compound	symmetry	case	experimental value	functional	remark	result
Mg2SnSiN4	I-4, no. 82	neutral Si_i center, 32-atom host supercell, chemical potentials taken from the elemental phases	-	DFT (PBEsol)	-	formation energy E_f 4.41 eV
AlIn5P2As3Sb	P1, no. 1	-	-	DFT (r2SCAN)	-	length of lattice vector a 6.997 angstrom; unit cell dimension b 7.375 angstrom; unit cell dimension c 7.376 angstrom; density 5.075 g/cc; average nearest-neighbor distance 2.537 angstrom; mean bond length at the P site for 4-fold coordination 2.554 angstrom
CdS	P6_3mc, no. 186	(10-10) surface, 3.6 Å thick layer	CdS (phase not stated): ionisation energy 7.26 eV (photothreshold)	DFT (PBEsol)	-	valence band maximum below the vacuum level 5.83 eV
CdNiTiTe4	R3m, no. 160	-	-	DFT-LDA	-	average volume per atom 23.6 Å³/atom
Pt2GeSi	-	slab cut parallel to the (100) plane, t_film ≈ 8 Å, surface ∥ parent {110}_tet, Ta replacing the outermost Ge	-	DFT (PBEsol)	-	density of states within about 0.2 eV of the Fermi energy 0.444 states/eV per atom
SnSSe	P2_1/m, no. 11	P_Se center, 1/8 substitution	-	r2SCAN+rVV10	-	net magnetic moment of the simulation cell (spin only) 1 Bohr magnetons; maximum local spin moment 0.283 Bohr magnetons
HfSnSi2O8	I-4m2, no. 119	-	-	MACE-MPA-0+D3(BJ) (machine-learned potential)	-	K0 215 GPa
Ti2VCN2	Immm	(010) surface, 4.2 Å film	-	DFT-LDA	-	density of states within about 0.2 eV of the Fermi energy 0.493 states/eV per atom
ScGeSbTe4	Cm, no. 8	-	-	rev-vdW-DF2	-	average volume per atom 29.9 Å³/atom
CuAu-ordered Ga2PAs	-	neutral O_i center, 32-atom host supercell, chemical potentials taken from the elemental phases	-	DFT-LDA	-	formation energy E_f -1.83 eV
4Hc-TaSe2	P63mc	sheet, 2 layers	TaSe2 (P63/mmc): work function 5.5 eV (film, 4 layers, in-situ ultraviolet photoemission)	rev-vdW-DF2	-	work function Φ 5.59 eV
HfTi4N5	I4/m, no. 87	(001) surface, 6.5 Å thick layer	-	DFT (PBEsol)	-	density of states within about 0.2 eV of the Fermi energy 0.446 states/eV per atom
PdAu2	-	(001) film, about 12 Å thick, with Li for the outermost Au	-	r2SCAN+SOC	-	density of states within about 0.2 eV of the Fermi energy 0.302 states/eV per atom
HfZrCN	R-3m, no. 166	neutral Hf_Zr center, 32-atom host supercell, chemical potentials taken from the elemental phases	-	PET-MAD-S 1.6 (machine-learned potential)	-	formation energy E_f -0.03 eV
WSe2	-	Ga_W center in a sheet, 1/12 substitution	-	DFT (PBE)	doubtful: it includes the strain energy of another functional's geometry	substitutional energy 3.52 eV
HfTaSe4	-	Bi_Se center (next to 2 Hf and 1 Ta) in a sheet, 6.25% Bi substitution	-	DFT (PBE)	-	density of states within about 0.4 eV of the Fermi energy 0.386 states/eV per atom
ScCu3In2O6	C2/m, no. 12	(010) surface, 4.9 Å thick layer	-	hybrid DFT (HSE06)	-	electron affinity χ 3.27 eV
antifluorite Ir2P	-	neutral O_i center, supercell size: 24 atoms	-	revPBE	-	density of states within about 0.4 eV of the Fermi energy 0.374 states/eV per atom
monoclinic GaAlO3	C2/m, no. 12	Zn_Ga center, 1/6 substitution	-	DFT (PBEsol)	-	length of lattice vector a 12.18 angstrom; unit cell dimension b 3.002 angstrom; unit cell dimension c 5.721 angstrom; doped-site bond distance d_avg, averaged over the 6 nearest neighbours 2.071 angstrom; atomic volume change ΔΩ/Ω0 0.807 %
InMn2AlGe2	P4mm, no. 99	-	-	PET-OMat-S (machine-learned potential)	-	stiffness matrix element C44 50.83 GPa; Poisson's ratio (Voigt–Reuss–Hill average) 0.259
GeSiO4	Pc, no. 7	(010) surface, 5.1 Å thick layer	-	PBE+D3	-	surface energy σ 0.83 J m⁻²
InAlPSb	R3m	(11-20) surface, 6.4 Å film	-	DFT (PBEsol)	-	electron affinity χ 4.80 eV
hexagonal NbSi2	-	(0001) surface, 4.4 Å thick layer	-	DFT (r2SCAN)	-	average nearest-neighbor distance 2.568 angstrom; distance between the top and bottom atomic planes of the slab 2.289 angstrom; separation of the closest pair of atoms 2.565 angstrom
Ni3RuSi8	Pm-3m, no. 221	-	-	GFN1-xTB (tight binding)	-	average volume per atom 15.1 Å³/atom
monoclinic NaOH	-	(010) surface, 8.4 Å thick layer	-	DFT (r2SCAN)	-	electron affinity χ 1.14 eV
Ca3Hg3AsP2	P-6	-	-	PET-OMAD-S (machine-learned potential)	-	average volume per atom 22.2 Å³/atom
rutile GeO2	P42/mnm	(100) surface, 4.5 Å film	-	rigid-ion Morse (force field)	-	surface energy σ 2.05 J m⁻²
NbWSi4	C2/m, no. 12	(100) surface, 12.1 Å thick layer	-	DFT (PBE)	-	average nearest-neighbor distance 2.585 angstrom; distance between the top and bottom atomic planes of the slab 10.45 angstrom; separation of the closest pair of atoms 2.537 angstrom
ScGaAlN3	Imm2, no. 44	-	-	DFT (PBEsol)	-	length of lattice vector a 3.001 angstrom; unit cell dimension b 4.342 angstrom; unit cell dimension c 8.954 angstrom; density 5.230 g/cc; average nearest-neighbor distance 2.068 angstrom; mean bond length at the Ga site for 6-fold coordination 2.136 angstrom
Ga2Al3P5	Imm2	neutral P-on-Ga antisite, 30-atom cell, from the pure elements	-	DFT (PBE)	doubtful: it includes the strain energy of another functional's geometry	formation energy E_f 2.60 eV
face-centered cubic Au	-	neutral O_i center, 27-atom host supercell, chemical potentials taken from the elemental phases	-	DFT (PBEsol)	doubtful: it includes the strain energy of another functional's geometry	formation energy E_f 1.15 eV
ZrTiSi2	Pmc2_1, no. 26	(010) surface, 5.1 Å thick layer	-	DFT-LDA	-	work function Φ 3.85 eV